Simulation summary

Hf3NiSi4 (Pm), +1.5% biaxial strain in the (010) plane | PET-OMat-S (machine-learned potential) | cell volume per atom 16.5 Å3/atom
luzonite-type In₃GaAs₄ (P4̄3m, #215) | PW91 | cell volume per atom 28.0 Å3/atom
Zr2Ti2NbN5 (Immm), +1.5% biaxial strain in the (100) plane | r²SCAN | cell volume per atom 11.1 Å3/atom
gamma-CuTi-type ZrAg | r²SCAN | cell volume per atom 20.0 Å3/atom; vs expt.: volume = 19.85 Å³/atom (diffraction)
RuAl₂ (I4/mmm, #139) | revPBE | cell volume per atom 14.2 Å3/atom
SnAsF (F4̄3m, #216) | PET-OMat-S (machine-learned potential) | cell volume per atom 20.0 Å3/atom
cadmium sulfide (P6₃mc, #186) | r²SCAN | cell volume per atom 25.5 Å3/atom; vs expt.: CdS (F-43m): volume = 24.81 Å³/atom (diffraction)
Ga₂AlAs₃ (P3m1, #156) | GGA-PBE | cell volume per atom 23.7 Å3/atom
Sn2TiNbO6 (P4/mmm) | GGA-PBE | cell volume per atom 12.9 Å3/atom
TaNb₅N₆ (P6̄2m, #189), -0.8% biaxial strain in the (0001) plane | CHGNet 0.3.0 (machine-learned potential) | cell volume per atom 10.8 Å3/atom
CdCu₃O₄ (Pm, #6), at 5 GPa | GGA-PBEsol | cell volume per atom 11.4 Å3/atom
SnGe₃S₄ (Pm, #6) | GGA-PBEsol | cell volume per atom 20.7 Å3/atom
GaAlBi₂ (P3m1, #156), +3% biaxial strain in the (0001) plane | GGA-PBEsol | cell volume per atom 33.3 Å3/atom
Y₂ScAlN₄ (R3m, #160), R3m order with 10% unlike pairs | GGA-PBEsol | cell volume per atom 12.0 Å3/atom
MgZnAl₄O₈ (Cm, #8), +0.75% biaxial strain in the (001) plane | rigid-ion Morse (force field) | cell volume per atom 9.6 Å3/atom
HZO (Pc, #7), -2.4% biaxial strain in the (001) plane | r²SCAN | cell volume per atom 10.8 Å3/atom
SrBaTi2O6 (Fm-3m) | GGA-PBE | cell volume per atom 12.7 Å3/atom
rutile hafnium oxide | GGA-PBEsol | cell volume per atom 12.4 Å3/atom; vs expt.: HfO2 (P21/c): volume = 11.53 Å³/atom (diffraction)
hcp Ru (P63/mmc), +1.5% biaxial strain in the (10-10) plane | PET-OMAD-S (machine-learned potential) | cell volume per atom 13.6 Å3/atom; vs expt.: unstrained Ru (P63/mmc): volume = 13.55 Å³/atom (diffraction)
ZrTa₂N₃ (C2/m, #12), at 10 GPa | GGA-PBE | cell volume per atom 10.8 Å3/atom
In₂Ga₂PAs₂Sb (Pmm2, #25), -0.8% uniaxial strain along [001] | GGA-PBEsol | cell volume per atom 26.0 Å3/atom
CoZrP2 (P4/nmm), +2% uniaxial strain along [001] | MACE-MPA-0 (machine-learned potential) | cell volume per atom 14.3 Å3/atom
AlB₂N₃ (P6₃mc, #186) | PET-MAD-S 1.6 (machine-learned potential) | cell volume per atom 7.4 Å3/atom
Fe2CoPd2 (I4mm) | GGA-PBEsol | cell volume per atom 12.6 Å3/atom